Calculated properties

compound; symmetry; case; functional; remark; result; observed
orthorhombic NaAl(CO₃)(OH)₂; Imma, orthorhombic; -; DFT-r2SCAN; -; "calculated density 2.45 g/cm³; energy relative to the most stable decomposition products -11 meV atom⁻¹; atomization energy per atom 5.09 eV per atom"; density = 2.44 g/cm³ (dawsonite, specific gravity)
half-Heusler ScPdSb; -; -; r²SCAN, for one domain at 0 K; -; magnitude of the longitudinal piezoelectric coefficient d_33 along c 0.0 pC/N; -
ilmenite-type CuVO₃; R3̄, rhombohedral; -; r²SCAN, of the electrons alone, at long wavelengths; -; "optical refractive index 4.254; birefringence magnitude 0.567"; -
Li2Nd3In4; Amm2; -; DFT-r2SCAN; 4f moments left out; net spin moment 0.0 μ_B/atom; -
tetragonal Rb₃Au₂Br; P4/mmm, tetragonal; -; DFT-r2SCAN; -; bulk modulus B 16 GPa; -
orthorhombic SiP₂; Pbam, orthorhombic; -; DFT-HSE06; -; calculated energy gap 1.9 eV; optical gap = 1.89 eV (300 K, optical absorption)
cubic CaPd₃O₄; Pm3̄n, cubic; -; DFT-HSE06; -; calculated smallest direct gap 0.34 eV; band gap = 0.12 eV (NaPt3O4-type, optical spectroscopy)
trigonal Ba₂(BO₃)Br; P3̄m1, trigonal; -; DFT-r2SCAN; -; "calculated density 4.68 g/cm³; energy relative to the most stable decomposition products -18 meV atom⁻¹; atomization energy per atom 5.84 eV per atom"; -
ErCrO4; I41/amd; -; DFT-r2SCAN; -; "calculated density 6.12 g/cm³; energy relative to the most stable decomposition products -18 meV atom⁻¹"; -
cubic K₆MgCl₈; Fm3̄m, cubic; -; DFT-r2SCAN; -; atomic volume 32 Å^3/atom; -
α-Al₂O₃; -; -; evGW0; -; calculated energy gap 10.0 eV; band gap = 8.8 eV (α, 300 K)
tetragonal Ti₅In₂Sb; I4/mcm, tetragonal; -; r²SCAN+rVV10; the crystal is unstable; energy release (−ΔE) on reactive uptake of F₂ 11.44 eV per molecule; -
hexagonal InAlO₃; P6₃/mmc, hexagonal; -; G0W0 with the Bethe-Salpeter equation (from r²SCAN); -; "lowest direct exciton energy (G0W0+BSE) 4.95 eV; calculated exciton binding energy E_b accounted for in the optical band gap 0.31 eV"; -
orthorhombic Y₃Pd₂Ga₉; Immm, orthorhombic; -; DFT-r2SCAN; -; atomic volume 18 Å^3/atom; -
double perovskite Ba₂MgMoO₆; -; -; DFT-HSE06; -; calculated smallest direct gap 3.50 eV; band gap = 2.7 eV (powder, diffuse reflectance)
Y12Ni6Pb; Im-3; (301) surface, no spin; DFT-PBEsol; -; surface energy 1.3 J/m2; -